{"compound": "SiSSe", "space_group": "C2/m, #12", "system": "(001) plane strained biaxially by -1.5%", "method": "r2SCAN+D3(BJ)", "remark": "without LO-TO splitting", "highest zone-center phonon [cm⁻¹]": 584}
{"compound": "Hf₃MoC₄", "space_group": "Pm3̄m, #221", "method": "PET-OMAD-S (machine-learned potential)", "remark": "without LO-TO splitting", "highest zone-center phonon [cm⁻¹]": 586}
{"compound": "CoNi₅", "space_group": "P6̄2m, #189", "method": "PBEsol", "remark": "without LO-TO splitting", "highest zone-center phonon [cm⁻¹]": 307}
{"compound": "CuZnGe", "space_group": "F-43m", "system": "on the lattice of AuZnGe", "method": "PBEsol", "remark": "without LO-TO splitting", "highest zone-center phonon [cm⁻¹]": 138}
{"compound": "A15 Fe", "method": "MEAM (force field)", "remark": "without LO-TO splitting", "highest zone-center phonon [cm⁻¹]": 378}
{"compound": "MgBr2", "space_group": "I-42d", "system": "on the lattice of MgCl2", "method": "r2SCAN", "remark": "doubtful: it relaxed to a cell whose proportions differ from the given one's by over 8%; without LO-TO splitting", "highest zone-center phonon [cm⁻¹]": 320}
{"compound": "BaCa₂P₂", "space_group": "P3̄m1, #164", "system": "[112̄0] axis strained by +3%, remaining dimensions unchanged", "method": "PBEsol", "remark": "without LO-TO splitting", "highest zone-center phonon [cm⁻¹]": 234}
{"compound": "scheelite-type BaMoO4", "space_group": "I41/a", "system": "+1.5% biaxial strain in the (001) plane", "method": "r2SCAN", "remark": "without LO-TO splitting", "highest zone-center phonon [cm⁻¹]": 903, "expt.": "unstrained BaMoO4 (I41/a): highest zone-centre phonon = 892 cm⁻¹ (spontaneous Raman)"}
{"compound": "LaS₂", "space_group": "C2/m, #12", "method": "HSE06", "remark": "without LO-TO splitting", "highest zone-center phonon [cm⁻¹]": 471}
{"compound": "Mo2CoP", "space_group": "Amm2", "method": "SevenNet-0 (machine-learned potential)", "remark": "doubtful: it relaxed to a cell whose proportions differ from the given one's by over 8%; without LO-TO splitting", "highest zone-center phonon [cm⁻¹]": 399}
{"compound": "NiAs-type SnCu", "system": "+2.4% biaxial strain parallel to (101̄0), zero out-of-plane strain", "method": "PBEsol", "remark": "without LO-TO splitting", "highest zone-center phonon [cm⁻¹]": 203}
{"compound": "Hg3Zn2Al", "space_group": "Cmmm", "method": "r2SCAN", "remark": "without LO-TO splitting", "highest zone-center phonon [cm⁻¹]": 166}
{"compound": "VNi5", "space_group": "P-62m", "method": "HSE06", "remark": "without LO-TO splitting", "highest zone-center phonon [cm⁻¹]": 307}
{"compound": "scheelite LaNbO₄", "method": "PBEsol", "remark": "without LO-TO splitting", "highest zone-center phonon [cm⁻¹]": 792, "expt.": "LaNbO4 (monoclinic fergusonite, C2/c): highest zone-centre phonon = 803.4 cm⁻¹ (powder, 300 K, Raman spectroscopy)"}
{"compound": "RuAgGaAl", "space_group": "F-43m", "method": "MACE-MPA-0 (machine-learned potential)", "remark": "without LO-TO splitting", "highest zone-center phonon [cm⁻¹]": 242}
{"compound": "V4ZnCuC2", "space_group": "P-6m2", "method": "PBEsol", "remark": "without LO-TO splitting", "highest zone-center phonon [cm⁻¹]": 743}
{"compound": "HfSe₂", "space_group": "R3̄m, #166", "method": "optB88-vdW", "remark": "without LO-TO splitting", "highest zone-center phonon [cm⁻¹]": 211}
{"compound": "ZnAg₃", "space_group": "Pm3̄m, #221", "method": "rVV10", "remark": "without LO-TO splitting", "highest zone-center phonon [cm⁻¹]": 162}
{"compound": "Au₂AlBSe₄", "space_group": "I4̄, #82", "method": "PBEsol", "remark": "without LO-TO splitting", "highest zone-center phonon [cm⁻¹]": 529}
{"compound": "NiAs-type BaO", "space_group": "P63/mmc", "system": "+1.2% uniaxial strain along [1-100]", "method": "r2SCAN", "remark": "without LO-TO splitting", "highest zone-center phonon [cm⁻¹]": 431, "expt.": "unstrained BaO (Fm-3m): highest zone-centre phonon = 146 cm⁻¹ (infrared TO mode)"}
{"compound": "ordered Al₁.₅In₀.₅SiO₅", "space_group": "Pnn2, #34", "system": "lattice fixed to that of Al₃GaSi₂O₁₀", "method": "PBEsol", "remark": "without LO-TO splitting", "highest zone-center phonon [cm⁻¹]": 1059}
{"compound": "Co4Ni2AlIn5", "space_group": "I4/mmm", "method": "PBEsol", "remark": "without LO-TO splitting", "highest zone-center phonon [cm⁻¹]": 285}
{"compound": "ordered Cd₀.₈Hg₀.₂Se", "space_group": "I4̄, #82", "method": "r2SCAN", "remark": "without LO-TO splitting", "highest zone-center phonon [cm⁻¹]": 188}
{"compound": "Hf₂GeN", "space_group": "P6₃/mmc, #194", "method": "optB88-vdW", "remark": "without LO-TO splitting", "highest zone-center phonon [cm⁻¹]": 512}